DFT results

SrPbTe2 (P4/mmm) / GGA-PBEsol / ΔHf -1.05 eV per atom
Ba3As2S8 (P-3m1), biaxial ε∥ = -1.5%, (0001) plane / PET-MAD-S 1.6+D3(BJ) (machine-learned potential) / strain energy per atom 3.056 meV/atom / ⟨σ∥⟩ (tension positive) -1.306 GPa
ordered In0.6Al0.4P (R3m) / GGA-PBEsol / calculated energy gap 1.29 eV; vs experiment: In0.6Al0.4P (alloy, P63mc): band gap = 2.23 eV (nanostructure, 300 K, photoluminescence)
FePd7 (I4/mmm) / HSEsol / electronic density of states near the Fermi level (within about 0.2 eV) 0.470 states/eV per atom / degree of spin polarisation around EF -57.34 % / largest atomic spin magnetic moment 3.815 μ_B
CaYCo2Si (Imm2) / HSE / calculated energy gap 0.00 eV
ordered Mg0.5Cd0.5Se (Amm2) / HSE / calculated energy gap 2.35 eV
TiSe2 (R-3m) / DFT-LDA / c13 19.82 GPa / c33 53.58 GPa / c44 1.54 GPa / isotropic Poisson ratio (VRH) 0.355
BaCdGeS4 (P21/m) / r²SCAN / mean distance between the cadmium site and the 6 closest atoms 2.782 Å